Calculated properties

Q: What does RPBE give for tetragonal intermetallic Sc2Co (space group I4/mcm)?
A: The lattice constant a is 6.371 Å and the lattice parameter c is 5.692 Å.
Measurements on Sc2Co (I4/mcm) find a = 6.375, c = 5.616 Å (CuAl2 type).

Q: What does LAK give for NaCrSi2O6 (space group C2/c)?
A: The lattice constant a is 9.625 Å, the lattice constant b is 8.737 Å, the lattice parameter c is 5.296 Å and the unit cell parameter beta is 107.89 °.
Experimentally, it has a = 9.572, b = 8.709, c = 5.268 Å (single crystal, single-crystal X-ray diffraction, on the paper's own axes).

Task: estimate the vdW-DF3-opt2 result for cubic V (space group Im-3m).
Answer: lattice constant a 2.971 Å
When it is measured, a = 3.02 Å (cubic).

Q: What does r2SCAN give for cervantite (O2Sb)?
A: The lattice constant a is 5.458 Å, the lattice constant b is 4.839 Å and the lattice parameter c is 11.852 Å.
In the lab, it shows a = 5.434, b = 4.809, c = 11.779 Å (diffraction, on the paper's own axes).

Q: What does rev-vdW-DF2 give for monoclinic Ge2Na2S6Zn (space group Cc)?
A: The lattice constant a is 7.254 Å, the lattice constant b is 12.392 Å, the lattice parameter c is 11.498 Å and the unit cell parameter beta is 99.94 °.

Q: What does r2SCAN give for tetragonal intermetallic HoAu2 (space group I4/mmm)?
A: The lattice constant a is 3.701 Å and the lattice parameter c is 8.955 Å.
In experiments on it, a = 3.677, c = 8.942 Å (diffraction).

Task: estimate the B3LYP result for TmPO4 (space group I41/amd).
Answer: lattice constant a 6.866 Å and lattice parameter c 5.993 Å
When it is measured, a = 6.848, c = 5.994 Å (zircon).

Q: What does rev-vdW-DF2 give for tetragonal LaAu2Ge2 (lanthanum gold germanide) (space group I4/mmm)?
A: The lattice constant a is 4.478 Å and the lattice parameter c is 10.471 Å.
In the lab, it shows a = 4.422, c = 10.45 Å (ThCr2Si2-type tetragonal, 300 K, powder XRD).

Q: What does optB86b-vdW give for orthorhombic BaLa2In2S7 (barium lanthanum indium sulfide) (space group Pbam)?
A: The lattice constant a is 11.575 Å, the lattice constant b is 12.372 Å and the lattice parameter c is 4.068 Å.

Task: estimate the r2SCAN result for orthorhombic Fe4O5 (iron oxide) (space group Cmcm).
Answer: lattice constant a 2.836 Å, lattice constant b 9.856 Å and lattice parameter c 12.572 Å
Experiment gives it a = 2.896, b = 9.822, c = 12.581 Å (diffraction, on the paper's own axes).

Task: estimate the HSE06 result for orthorhombic Ba3GeS5 (space group Pnma).
Answer: lattice constant a 12.098 Å and lattice constant b 9.566 Å
When it is measured, a = 12.053, b = 9.55, c = 8.598 Å (296 K, diffraction, on the paper's own axes).

Task: estimate the rVV10 result for L21 GaNi2V.
Answer: lattice constant a 5.830 Å
In experiments on GaNi2V (Fm-3m), a = 5.806 Å (diffraction).

Q: What does PBE0 give for orthorhombic FeLa4S10Sb2 (space group Pbcm)?
A: The lattice constant a is 15.049 Å, the lattice constant b is 7.640 Å and the lattice parameter c is 13.384 Å.
Measurements on it find a = 15.066, b = 7.59, c = 13.341 Å (293 K, diffraction, on the paper's own axes).

Q: What does HSE06 give for Magnéli phase V5O9 (space group P-1)?
A: The lattice constant a is 5.497 Å, the lattice constant b is 6.930 Å, the lattice parameter c is 8.412 Å, the unit cell angle ∠(b, c) is 70.80 °, the unit cell parameter beta is 74.85 ° and the unit-cell parameter γ is 72.12 °.
In experiments on it, a = 5.47 Å (four-circle X-ray diffraction, on the paper's own axes).

Task: estimate the PBE result for orthorhombic Cs2Ge3MgSe8 (space group P212121).
Answer: lattice constant a 7.811 Å, lattice constant b 13.889 Å and lattice parameter c 18.067 Å
In experiments on Cs2Ge3MgSe8 (P212121), a = 7.663, b = 12.724, c = 17.772 Å (293 K, diffraction, on the paper's own axes).

Task: estimate the r2SCAN+D3 result for fluorite-type H2Pr.
Answer: lattice constant a 5.534 Å
In experiments on it, a = 5.515 Å.

Q: What does r2SCAN+D3 give for Ba4Cu3Ge20 clathrate?
A: The lattice constant a is 10.624 Å.
Measurements on it find a = 10.676 Å (diffraction).

Q: What does vdW-DF3-opt2 give for hcp Mg?
A: The lattice constant a is 3.170 Å and the lattice parameter c is 5.207 Å.
As measured, Mg (P63/mmc) has a = 3.209, c = 5.211 Å (hcp, 298 K).

Task: estimate the SCAN result for calcite-type BO3V.
Answer: lattice constant a 4.615 Å and lattice parameter c 14.500 Å
Experiment gives it a = 4.573, c = 14.32 Å (diffraction).

Task: estimate the revPBE+D3 result for monoclinic Ga2S3 (space group Cc).
Answer: lattice constant a 10.976 Å, lattice constant b 6.335 Å, lattice parameter c 6.991 Å and unit cell parameter beta 120.98 °
Experiment gives it a = 11.117, b = 6.404, c = 7.03 Å (powder, X-ray diffraction, on the paper's own axes).

Q: What does revPBE give for monoclinic SrMgF4 (strontium magnesium fluoride) (space group P21)?
A: The lattice constant a is 7.843 Å, the lattice constant b is 17.251 Å, the lattice parameter c is 7.997 Å and the unit cell parameter beta is 104.74 °.

Q: What does BEEF-vdW give for chalcopyrite CuGaSe2?
A: The lattice constant a is 5.733 Å and the lattice parameter c is 11.342 Å.
In the lab, it shows a = 5.618 Å.

Task: estimate the revTPSS result for cubic MgCr2O4 (magnesium chromium oxide) (space group Fd-3m).
Answer: lattice constant a 8.348 Å
In the lab, MgCr2O4 (Fd-3m) shows a = 8.321 Å (spinel, quenched from 1300 C).

Task: estimate the LAK result for columbite Nb2NiO6.
Answer: lattice constant a 14.160 Å, lattice constant b 5.762 Å and lattice parameter c 5.058 Å
Experiment gives it a = 14.032, b = 5.687, c = 5.033 Å (diffraction, on the paper's own axes).